Computed values

rhombohedral Hf₄Al₄La₅Sr₃O₂₄ (R3) | r2SCAN (remark: the magnetic order is undecided) | net magnetic moment 0.03 μB per atom
tetragonal Zn₂Cd₉Hg₉Te₄S₁₆ (P4̄) | r2SCAN+rVV10 | shear modulus 16 GPa | Young's modulus 44 GPa
tetragonal SnMg₂GeAs₄ (I4̄2m) | HSE06+D3 | volume 24.9 Å³ per atom
InSb2Te4 (R-3m), (0001) surface | RPBE | adsorption energy of CO by RPBE -0.01 eV
orthorhombic PdCs₂Te₂ (Immm) | r2SCAN | electronic permittivity by r2SCAN 6.55
Ag2S3 (Fdd2) | the study of doping limits (r2SCAN+rVV10, against HSE06's band edges) | p-type doping limit above the valence-band top -0.53 eV
tetragonal CuBi₂O₆ (I4/m) | r2SCAN (remark: with most of the surface rearranged) | mean surface energy of the equilibrium shape 0.45 J/m² | share of the equilibrium shape on its main form of face 26 % | flatness of the equilibrium shape 1 | elongation of the equilibrium shape 1.47 | sphericity of the equilibrium shape 0.92 | formation energy of a 5 nm particle -0.694 eV per atom
monoclinic PtNi₃Si₄(012) slab (P2₁/m) | r2SCAN (remark: on (012), C next to Si, H to Ni and Pt) | energy of CH4's fragments side by side in r2SCAN -0.51 eV
orthorhombic La₉BaGe₂S₈ (Pmma) | r2SCAN | computed band gap 0.00 eV
rhombohedral WAcN₃ (R3c) | HSE06 | computed least direct gap 1.96 eV | computed band gap with spin-orbit coupling 1.72 eV | density 11.21 g/cm³ | energy above competing phases -53 meV/atom
monoclinic Cd₂O₃ (P2₁/c) | HSE06 | computed band gap 2.03 eV
trigonal Be₂CaAs₂ (P3̄m1) | HSE06 | computed band gap 1.25 eV
orthorhombic WIrTe₄ (Pmn2₁) | r2SCAN+rVV10 | formation energy -0.14 eV per atom
YInTe2 (R-3m) | r2SCAN+rVV10 | net magnetic moment 0.00 μB per atom
orthorhombic Cu₂Fe₇ (Fmmm) | r2SCAN (remark: the magnetic order is undecided) | net magnetic moment 0.00 μB per atom
cubic AlIn₃P₄ (P4̄3m) | r2SCAN+rVV10 | density 4.27 g/cm³ | energy above competing phases 9 meV/atom | cohesive energy 3.67 eV/atom
trigonal W₁₂Te₂Se₁₁S₁₁ (P31m) | r2SCAN+D4 | volume 20.1 Å³ per atom
O3-TiNaO₂(101̄7) slab | LDA | work function 2.03 eV
orthorhombic NiCa₃P₂ (Pnma) | r2SCAN+rVV10 | bulk modulus 61 GPa
tetragonal Mo₆NaSb₂ (I4/mmm) | r2SCAN | mean surface energy of the equilibrium shape 0.74 J/m² | share of the equilibrium shape on its main form of face 62 % | flatness of the equilibrium shape 3.55 | elongation of the equilibrium shape 1 | sphericity of the equilibrium shape 0.69 | formation energy of a 5 nm particle 0.103 eV per atom
tetragonal GaZrRu₂(111) slab (P4/mmm) | r2SCAN | work function 4.48 eV
triclinic Ga₂MgTeSe₃ (P1) | HSE06 | computed least direct gap 2.63 eV | computed band gap with spin-orbit coupling 2.49 eV
RbKBaSiTe4 (I222) | r2SCAN+rVV10 | volume 37.0 Å³ per atom
orthorhombic Li₂KRbO₂ (Pcca) | r2SCAN+rVV10 | volume 15.1 Å³ per atom
trigonal Mo₂Ta₂Mg₃Si₂N₁₀ (P3̄m1), without spin polarization | r2SCAN | formation energy -1.14 eV per atom
tetragonal Ru₂GdSi₂ (I4/mmm) | r2SCAN | largest atomic moment 7.10 μB | magnetisation 1.00 T | size of the spin polarisation at Fermi level 13 % | lead of parallel spins over the best other order 5 meV per magnetic atom [experimental value: ordered moment 6.98 μB (for Gd, at 5 K, by neutron diffraction, on a powder), saturation moment per atom 1.4 μB (ThCr2Si2-type tetragonal, forced ferromagnetic, single crystal, 5 K, magnetization)]
trigonal CaBaSiO₄ (P3) | HSE06 | computed band gap 6.34 eV
cubic Ta₂Ag₂O₇ (Fd3̄m) | r2SCAN (remark: the magnetic order is undecided) | net magnetic moment 0.18 μB per atom
FeCu2Al7 (P4/mnc), neutral Fe vacancy | r2SCAN | change of the net moment by a vacancy 0.00 μB
hexagonal Pb₂Hf₃B₄ (P6̄m2) | r2SCAN | formation energy -0.68 eV per atom
monazite-type bismuth(III) phosphate (P2₁/c) | r2SCAN | net magnetic moment 0.00 μB per atom
monoclinic lanthanum tantalate | HSE06 | volume 13.6 Å³ per atom [experimental value: volume 13.63 Å³/atom (diffraction)]